First-principles data

r2SCAN+rVV10 predicts that Li2MnGeO4 [Pmn21] has an average volume per atom of 10.9 Å³ per atom.
DFT-PBE predicts that NiS$_3$ [P2$_1$/m, no. 11] has an average volume per atom of 24.9 Å³ per atom.
DFT-PBE gives GdPdGa$_2$ [Cmcm, no. 63] an average volume per atom of 19.1 Å³ per atom.
DFT (r2SCAN) predicts that NaCaYF$_6$ [P312, no. 149] has an average volume per atom of 15.2 Å³ per atom.
DFT (r2SCAN) predicts that Li$_5$ON [R$\bar{3}$m, no. 166] has an average volume per atom of 8.3 Å³ per atom.
DFT (r2SCAN) predicts that PbZrS$_3$ [Pnma, no. 62] has an average volume per atom of 23.5 Å³ per atom. Experimentally, it has a volume of 23.63 Å³/atom (diffraction).
DFT (r2SCAN) predicts that Mo2BH [I4/mcm] has an average volume per atom of 9.7 Å³ per atom.
r2SCAN+rVV10 predicts that Rb$_2$TiSb$_2$S$_6$ [P$\bar{1}$, no. 2] has an average volume per atom of 27.1 Å³ per atom.
r2SCAN+rVV10 predicts that ZnGaSbTe [Cm, no. 8] has an average volume per atom of 28.3 Å³ per atom.
DFT (r2SCAN) predicts that NaEuAlNbO6 [Cm] has an average volume per atom of 11.1 Å³ per atom.
r2SCAN+rVV10 gives RbSb$_2$O$_5$F [I4$_1$md, no. 109] an average volume per atom of 15.1 Å³ per atom.
r2SCAN+U predicts that sodium uranium fluoride (Na₂UF₆) [P1̄] has an average volume per atom of 12.8 Å³ per atom. In experiments on Na2UF6 (P3), the volume is 13.01 Å³/atom (diffraction).